DFT-PBEsol gives the (010) face of WMo4 (space group No. 69) (8.9 Å film) an electronic density of states near the Fermi level (within about 0.2 eV) of 0.912 states/eV per atom.

DFT-PBE gives a neutral N-on-C antisite defect in Zr4CN3 (space group No. 166) (32-atom cell, from the pure elements) a formation energy of -1.6 eV.

HSE06@PBE gives the (11-20) surface of RbYS2 (space group R-3m) (8.2 Å film) a computed bandgap energy of 3.6 eV. When RbYS2 (R-3m) is measured, the band gap is 4.04 eV (doped, band edge in photoluminescence excitation).

LAK predicts that the (110) surface of LuScP2 (space group P4/mmm) (10.9 Å film) has a work function φ of 4.3 eV.

PBEsol+D3 predicts that Zn4SO3 (space group P-43m) has a computed bandgap energy of 0.5 eV.

DFT-PBE predicts that Cu3In2AlO6 (space group No. 12) (remark: without LO-TO splitting) has a top zone-centre optical mode of 664 cm-1.

DFT-r2SCAN gives the (11-20) face of In2PSb (space group No. 166) (8.0 Å film) a computed bandgap energy of 0.0 eV.

DFT-PBE predicts that the (100) face of Hf3ZrN4 (space group No. 44) (7.8 Å film) has a computed bandgap energy of 0.0 eV.

DFT-PBE gives Ag4Br3Cl (space group No. 221) a volume of 24 Å^3/atom.

DFT (LDA) predicts that neutral interstitial Mg in MgAl2 (space group No. 164) (24-atom cell, Al-rich) (remark: doubtful: it includes the strain energy of another functional's geometry) has a formation energy of 2.8 eV.

DFT-r2SCAN predicts that HfSn3S8 (space group No. 166) has a unit-cell parameter a of 7.386 Å and a length of lattice vector c of 18.04 Å.

PET-MAD-S 1.6 (machine-learned potential) gives the (100) face of Cd3F2Br4 (space group No. 139) (7.9 Å film) a surface formation energy of 0.1 J/m2.